With OFR2, we obtain for Cu in Fm3̄m, #225 a mean atomic volume of 11.2 Å³ per atom. Experiment gives it a volume of 11.60 Å³/atom (diffraction).